Computed values

W2Se3Te, 2D sheet, +1.6% equibiaxial in-plane strain / Stillinger-Weber (force field) / E_strained − E_unstrained 7.041 meV atom⁻¹ / average in-plane stress σ2D (+ tensile, − compressive) 2.107 N/m
beta-trigermanium tetranitride [P6_3/m], uniaxial [0001] strain of +1.6% / HSE06@PBE / calculated VBM–CBM gap 3.1 eV
Hf2ZrTiO8 [Amm2] / DFT (PBE) / calculated VBM–CBM gap 2.8 eV
HfTi3N2 [Amm2], uniaxial [010] strain of +0.5% / DFT (PBEsol) / V/N 13 Å³/atom
thallium indium sulfide-II / DFT-LDA (remark: without LO-TO splitting) / highest optical phonon frequency at Γ 275 cm-1
CdZn3O4 [P3m1], in the MgZn3O4 lattice / LAK / calculated lowest direct band-gap energy E_dir 0.738 eV [measured: CdZn3O4 (alloy, P63mc): band gap = 2.46 eV (film, near-band-edge luminescence)]
Na6O2BrI [P4/mmm] / revPBE / directionally averaged hole effective mass (harmonic mean) 1.484 m_0
fluorite zirconium(IV) oxide / r2SCAN meta-GGA / V/N 11 Å³/atom [measured: volume = 10.99 Å³/atom (diffraction)]
RuCo [Pm], -0.75% isotropic strain within the (001) plane / DFT (PBEsol) / unit cell dimension a 4.406 Å / b lattice parameter 2.562 Å / unit-cell parameter c 8.474 Å / mass per unit volume 11.29 g/cc / mean nearest-neighbour distance 2.509 Å / shortest center-to-vertex distance in the Ru coordination polyhedron 2.511 Å
Al2Ga2N3As [Cm] / PET-OMAD-S (machine-learned potential) / V/N 13 Å³/atom
CoCu3 [Cmme] / WC / electronic density of states near the Fermi level (within about 0.2 eV) 0.589 states/eV per atom / spin polarisation in the vicinity of the Fermi level -46.82 % / maximum atom-resolved spin moment 1.712 μ_B
ScGa3O6 [Cm] / rSCAN / effective mass of electrons 0.32 m_0
ZrW2Mo [P2/m] / PET-OMat-S (machine-learned potential) / modulus of rigidity (Hill average) 72.24 GPa / E_VRH 194.6 GPa / Poisson's ratio (Hill) 0.347 / longitudinal sound velocity vl (polycrystalline) 4.795 km/s / transverse wave speed cT in a polycrystalline solid 2.321 km/s / Debye temperature ΘD from the average sound velocity 301.0 K
K2AgTiF6 [Fm-3m] / SevenNet-l3i5 (machine-learned potential) / enthalpy of formation -2.7 eV per atom
LiMnPO4 (lithium manganese(II) phosphate) [R-3] / HSE06 hybrid DFT (remark: not the ground state) / calculated VBM–CBM gap 5.1 eV
GeSi5C6 [P3m1] / DFT (PBEsol) / effective mass of electrons 0.46 m_0